Computed values

Compound & Space group & System & experimental value & Functional & Remark & Volume [A^3/atom] \\
\hline
NbZrC2 & P4/mmm & - & - & DFT-PBE & - & 12.1 \\
cubic ordered GaAs$_{0.75}$P$_{0.25}$ & P-43m & - & - & DFT (LDA) & - & 21.7 \\
orthorhombic TiMo$_2$NbO$_8$ & Pmmm & - & - & DFT-PBE & - & 11.3 \\
tetragonal Sn$_4$ZnSe$_5$ & I4/mmm & under an applied pressure of 3 GPa & - & DFT (r2SCAN) & - & 24.9 \\
Ta2TiC3 & P-3m1 & +3% uniaxial strain along [0001] & - & DFT-PBEsol & - & 10.8 \\
CuAu-ordered Ga2SbAs & P-4m2 & -0.5% biaxial strain in the (001) plane & - & PET-OMat-S (machine-learned potential) & - & 26.7 \\
orthorhombic Cs$_2$MnTe$_2$ & Ibam & - & volume = 43.20 Å³/atom (diffraction) & DFT-PBEsol & - & 42.0 \\
TiTa4VC4 & C2/m & - & - & PET-OMat-S (machine-learned potential) & - & 12.3 \\
Li2NbSe2 & P-4m2 & +2.4% biaxial strain in the (001) plane & - & MACE-MPA-0 (machine-learned potential) & doubtful: it relaxed to a cell whose proportions differ from the given one's by over 8% & 21.1 \\
monoclinic Ge$_2$SiN$_4$ & Cc & (010) biaxial strain, ε = -4.5% & - & DFT-PBEsol & - & 10.1 \\
cubic indium monofluoride & Pm-3m & - & - & DFT (r2SCAN) & - & 18.1 \\
wurtzite indium arsenide & P6$_3$mc & - & InAs (F-43m): volume = 27.79 Å³/atom (diffraction) & DFT-PBE & - & 29.6 \\